When Ga2Al2NP3 (P3m1) is calculated with DFT-r2SCAN, the cell volume per atom is 17.7 Å³/atom.
When BaCuPb2 (Cmcm) is calculated with DFT-HSE06, the cell volume per atom is 29.9 Å³/atom.
We ran SevenNet-0 (machine-learned potential) on InScN2 (P3m1) and found that its cell volume per atom is 14.3 Å³/atom.
In experiments on ZnTe (F-43m) at ambient pressure, the volume is 28.22 Å³/atom (diffraction). When ZnTe (P63/mmc) (at 6 GPa) is calculated with TM, the cell volume per atom is 25.0 Å³/atom.
When Zn2SnGeP4 (C2) (C2 order) is calculated with DFT-PBEsol, the cell volume per atom is 21.0 Å³/atom.
When ScH3 (R-3c) (at 10 GPa) is calculated with DFT-PBEsol, the cell volume per atom is 8.0 Å³/atom.
We ran MACE-MPA-0 (machine-learned potential) on Sc3Ge4 (Cmcm) and found that its cell volume per atom is 19.1 Å³/atom.
We ran DFT-PBEsol on MgCo6GaC2 (Fm-3m) (spins alternating (111) planes) and found that its cell volume per atom is 10.2 Å³/atom.
Experimentally, CO2 (Pa-3) has a volume of 14.82 Å³/atom (150 K, diffraction). We ran rev-vdW-DF2 on CO2 (P6222) and found that its cell volume per atom is 8.2 Å³/atom.
We ran PET-MAD-S 1.6 (machine-learned potential) on MgZn7S7Se (P3m1) and found that its cell volume per atom is 20.3 Å³/atom.
When CdMnS2 (Cm) is calculated with DFT-r2SCAN, the cell volume per atom is 23.5 Å³/atom.
We ran optPBE-vdW on Nb5CuAl4 (P4/mmm) (-0.8% biaxial strain in the (110) plane) and found that its cell volume per atom is 16.5 Å³/atom.
We ran rev-vdW-DF2 on CoI3 (C2/m) and found that its cell volume per atom is 30.5 Å³/atom.
When In5AlSb3As3 (P3m1) is calculated with DFT-r2SCAN, the cell volume per atom is 30.9 Å³/atom.
We ran PET-OMat-S (machine-learned potential) on VOF2 (C2/c) and found that its cell volume per atom is 13.2 Å³/atom.
We ran r²SCAN-L on Ta5Nb3 (Im-3m) and found that its cell volume per atom is 18.2 Å³/atom.
In experiments on GaAs (F-43m), the volume is 22.59 Å³/atom (diffraction). When wurtzite GaAs (P63mc) is calculated with r²SCAN+D4, the cell volume per atom is 22.5 Å³/atom.
We ran DFT-PBEsol on RuCo3Ni3 (R3m) (+0.75% biaxial strain in the (0001) plane) and found that its cell volume per atom is 11.1 Å³/atom.
In the lab, Sr3SiO (Pnma) shows a volume of 25.54 Å³/atom (diffraction). When orthorhombic inverse perovskite Sr3SiO is calculated with PET-OMAD-S (machine-learned potential), the cell volume per atom is 24.9 Å³/atom.
When LaNi4Ag (F-43m) is calculated with OFR2, the cell volume per atom is 14.4 Å³/atom.
We ran r²SCAN-L on CaZrTi2O7 (C2) and found that its cell volume per atom is 14.1 Å³/atom.
When Cr2MoVN4 (P3m1) (P3m1 order with 4% unlike pairs) is calculated with PET-OMat-S (machine-learned potential), the cell volume per atom is 8.9 Å³/atom.
We ran rev-vdW-DF2 on NbV2Se4Te2 (P3m1) (no spin) and found that its cell volume per atom is 22.5 Å³/atom.
When PbWO3 (Cmmm) is calculated with r²SCAN-L, the cell volume per atom is 13.0 Å³/atom.